First-principles data

1. Cd3ZnSe4 (Cm), +1% biaxial strain in the (010) plane: Stillinger-Weber (force field) volume per atom 26.7 Å³/atom
2. A15 V3Pb (Pm-3n), +1.6% uniaxial strain along [111]: SevenNet-0 (machine-learned potential) volume per atom 15.9 Å³/atom; vs measured: unstrained V3Pb (Pm-3n): volume 15.04 Å³/atom (diffraction)
3. Sn5SiGe6 (P3m1), -1% biaxial strain in the (11-20) plane: GGA-PBEsol strain perpendicular to the (11-20) plane 0.749 %
4. Si3Ge2Sn (P3m1), +2.25% uniaxial strain along [1-100]: GGA-PBEsol volume per atom 23.4 Å³/atom
5. rock-salt MnTe (Fm-3m): HSEsol (remark: not the ground state) largest local magnetic moment (spin contribution) 4.530 Bohr magnetons; vs measured: MnTe (NiAs type, P63/mmc): ordered moment 5 μB (for Mn)
6. ordered Hf0.25Zr0.25Ti0.5Si0.5Ge0.5 (Pm), -2% biaxial strain in the (100) plane: r²SCAN maximum distance from Ti to its first-shell neighbors 2.913 Å, strain perpendicular to the (100) plane 1.841 %
7. scandium oxide (C2/m): rigid-ion Morse (force field) volume per atom 12.2 Å³/atom; vs measured: Sc2O3 (Ia-3): volume 11.96 Å³/atom (diffraction)
8. tungsten titanium rhenium sulfide W2TiReS8 (P3m1), +1% uniaxial strain along [11-20]: PBE+D3(BJ) volume per atom 17.6 Å³/atom
9. LaFe3B4O12 (R32), +1.5% biaxial strain in the (0001) plane: r²SCAN (remark: not the ground state) largest local magnetic moment (spin contribution) 4.189 Bohr magnetons, energy relative to the unstrained structure 5.061 meV per atom, average in-plane normal stress (+ tensile, − compressive) 5.498 GPa
10. BaPbPI (Pmm2): HSE06@PBE calculated direct band gap 1.438 eV
11. β-cobalt, spins alternating (111) planes: GGA-PBEsol volume per atom 9.9 Å³/atom; vs measured: Co (Fm-3m): volume 11.13 Å³/atom (291 K, diffraction)
12. ordered GaTe0.25Se0.25S0.5 (P3m1): HSE06 calculated bandgap 0.87 eV
13. CsTiOSe (Pmm2): GGA-PBEsol volume per atom 26.2 Å³/atom
14. ordered In0.75Ga0.25S (Pm): HSE06@PBE calculated bandgap 1.67 eV
15. yttrium cadmium indium oxide YCd2InO5 (P6_3/mmc): GGA-PBEsol calculated direct band gap 0.971 eV
16. CuCo2Ni intermetallic (Pmm2): GGA-PBE mean density of states in a window of roughly ±0.2 eV centred on E_F 1.070 states/eV per atom, Fermi-surface average of v_F 2.558 10⁵ m/s, spin polarisation near the Fermi level -68.68 %, largest local magnetic moment (spin contribution) 1.718 Bohr magnetons
17. MoWSe4 (P-6m2): PBE+D3(BJ) formation enthalpy -0.62 eV atom⁻¹
18. ordered Cd0.5Zn0.5Se0.5Te0.5 (P3m1), -1.5% biaxial strain in the (10-10) plane: GGA-PBE unit-cell parameter c 7.043 Å, crystallographic density D_x 5.511 g/cm3, nearest-neighbor distance averaged over all atoms 2.565 Å, shortest Te–neighbor distance in the first coordination shell 2.656 Å, maximum distance from Te to its first-shell neighbors 2.823 Å, strain perpendicular to the (10-10) plane 1.348 %
19. niobium tungsten sulfide NbWS4 (Cm), +2.4% biaxial strain in the (100) plane: optB88-vdW calculated bandgap 0.00 eV
20. ordered AlP0.5As0.5 (R3m), +1.2% shear strain between [0001] and [1-100]: HSE06@PBE calculated bandgap 2.02 eV
21. InGaSiO4 (C2/m): LAK calculated bandgap 0.00 eV
22. strontium tin titanium oxide Sr2SnTiO6 (I4/m): GGA-PBEsol lattice parameter a 5.585 Å, unit-cell parameter c 8.030 Å, crystallographic density D_x 5.806 g/cm3, nearest-neighbor distance averaged over all atoms 2.092 Å
23. SiGe7 (Amm2): LDA (remark: without LO-TO splitting) highest phonon wavenumber at q = 0 (without LO–TO splitting) 391 cm-1
24. hexagonal palladium silicide, +2.4% uniaxial strain along [1-100], other dimensions held: GGA-PBEsol mean density of states in a window of roughly ±0.2 eV centred on E_F 0.211 states/eV per atom, energy relative to the unstrained structure 6.381 meV per atom, stress along the uniaxial loading direction (positive for tension) 5.937 GPa